Relaxed structures from a DFT study of B on Sc's site in Sc2O3 (Ia-3)

They can include metastable forms and reference structures, such as a clean host or a free molecule. Learned potentials proposed many of the starting structures, and made any amorphous part.

A periodic cell (BO48Sc31, charge -2), relaxed in r2SCAN with forces of up to 0.14 eV/Å left:
80
Lattice="0 0 -9.8336 0 9.8336 0 9.8336 0 0" pbc="T T T"
Sc 0.052 0.039 -9.782
Sc 4.915 0.018 -9.822
Sc 0.013 4.943 -9.804
Sc 7.412 7.051 -9.805
Sc 2.54 7.754 -9.771
O 3.701 1.444 -9.128
O 6.314 3.631 -8.921
O 1.426 6.236 -8.854
O 8.527 8.563 -8.861
O 4.178 8.295 -8.753
O 8.911 1.39 -8.526
O 0.939 3.518 -8.548
O 5.902 6.296 -8.535
O 6.246 0.937 -8.442
O 3.628 4.034 -8.448
O 8.568 5.854 -8.436
O 1.505 8.964 -8.194
Sc 4.879 2.425 -7.756
Sc 0.115 7.466 -7.582
Sc 2.089 4.88 -7.38
Sc 7.039 4.929 -7.383
Sc 7.703 9.818 -7.358
Sc 4.846 7.44 -7.11
Sc 0.034 2.4 -7.017
B 1.87 9.192 -6.75
O 1.441 0.741 -6.357
O 8.566 3.916 -6.329
O 3.563 5.946 -6.342
O 6.106 8.906 -6.325
O 5.891 3.58 -6.235
O 0.836 6.128 -6.209
O 8.71 8.371 -6.184
O 3.223 8.761 -6.183
O 4.104 1.602 -6.092
O 8.499 1.243 -5.87
O 1.383 3.532 -5.858
O 6.266 6.223 -5.87
Sc 2.261 7.159 -5.106
Sc 4.839 0.076 -5.02
Sc 7.354 2.785 -4.962
Sc 4.875 4.957 -4.956
Sc 0.094 9.644 -4.995
Sc 2.498 2.073 -4.944
Sc 9.809 4.847 -4.882
Sc 7.292 7.698 -4.885
O 6.293 1.282 -4.037
O 3.502 3.649 -3.996
O 8.412 6.168 -3.952
O 1.426 8.522 -3.807
O 0.942 1.364 -3.65
O 3.981 6.352 -3.663
O 8.848 3.473 -3.622
O 6.19 3.989 -3.553
O 1.257 5.867 -3.563
O 5.804 8.49 -3.65
O 3.623 0.936 -3.515
O 8.549 8.834 -3.506
Sc 4.92 2.471 -2.834
Sc 9.829 7.365 -2.749
Sc 7.043 0.004 -2.489
Sc 2.808 4.973 -2.509
Sc 2.108 0.023 -2.415
Sc 7.705 4.896 -2.447
Sc 0.021 2.446 -2.126
Sc 4.906 7.405 -2.127
O 8.593 0.911 -1.362
O 1.289 4.007 -1.427
O 6.216 5.875 -1.39
O 3.639 8.918 -1.42
O 5.923 1.426 -1.34
O 4.006 3.586 -1.338
O 8.895 6.299 -1.269
O 0.941 8.451 -1.166
O 3.517 6.227 -0.96
O 6.378 8.558 -0.986
O 1.394 1.323 -0.927
O 8.463 3.623 -0.932
Sc 7.384 2.107 -0.005
Sc 2.506 2.843 -0.027
Sc 4.93 4.941 -0.009
